Li2PbGeS4 (I-4), -1% biaxial strain in the (001) plane / HSE06 / computed min. direct gap 2.580 eV
rocksalt sodium bromide / GGA-PBE / volume 27.5 A^3/atom [lab value: volume = 26.65 Å³/atom (305 K, diffraction)]
SnSi5C6 (P3m1) / LDA / harmonic mean of the directional hole effective masses 0.624 mₑ
GaAl6P7 (Cm), -3% biaxial strain in the (010) plane / GGA-PBEsol / electron effective mass m* 0.33 mₑ
VSnSe4 (P2/m), -4.5% uniaxial strain along [010], other dimensions held / rVV10 / average DOS within approximately ±0.4 eV of the Fermi level 0.523 states/eV per atom / maximum site-projected spin moment 0.905 Bohr magnetons / uniaxial stress σ (positive in tension) -4.654 GPa
TiSnS4 (I-4), +3% uniaxial strain along [001] / GW (G₀W₀@PBE) / computed min. direct gap 2.274 eV
In2GaAlO6 (Cm), -1% biaxial strain in the (001) plane / GGA-PBEsol / computed energy band gap 1.81 eV
TaNbCN (R3m) / AM05 / average DOS within approximately ±0.2 eV of the Fermi level 0.297 states/eV per atom / avg. Fermi velocity v_F 7.894 10⁵ m/s
Fe (Fm-3m) / r²SCAN (remark: doubtful) / c44 269.6 GPa / Voigt-Reuss-Hill Poisson ratio ν_VRH 0.255 / longitudinal sound speed in the polycrystalline material 7.750 km/s / v_t (polycrystal) 4.442 km/s / Debye temperature (elastic) 683.5 K [lab value: Fe (Im-3m): Poisson's ratio = 0.3 (polycrystalline average), longitudinal speed of sound = 5.84 km/s, transverse speed of sound = 3.25 km/s, Debye temperature = 453 K (calorimetric, fitted to heat capacity curve)]
GeC (P3m1), -3% biaxial strain in the (0001) plane / GFN1-xTB (tight binding) / lowest Γ-point phonon frequency excluding acoustic modes (imaginary reported as negative) 87.19 cm^-1
Zn5S4Se (I-4m2), +1.2% biaxial strain in the (001) plane / optB88-vdW / electron effective mass m* 0.15 mₑ
TiWZn6 (P4/mmm) / LDA / average DOS within approximately ±0.2 eV of the Fermi level 0.352 states/eV per atom
tetragonal CsO2 (I4/mmm), +1% biaxial strain in the (001) plane / GGA-PBEsol (remark: without LO-TO splitting) / highest Γ-point phonon frequency 1191 cm^-1 [lab value: unstrained CsO2 (I4/mmm): highest zone-centre phonon = 1136 cm⁻¹ (single crystal, Raman)]
Cs2AgGaCl6 (P-3m1), +2.4% uniaxial strain along [0001] / GGA-PBE (remark: without LO-TO splitting) / highest Γ-point phonon frequency 253 cm^-1
MoSi4C5 (P3m1) / GFN1-xTB (tight binding) / c33 337.8 GPa / c44 84.11 GPa
MgNi2AgGe2 (Pmn21), +1.12% shear strain between [100] and [010] / GGA-PBE / average DOS within approximately ±0.4 eV of the Fermi level 0.407 states/eV per atom / ΔE vs. the undeformed cell 0.089 meV atom⁻¹ / τ_shear 0.140 GPa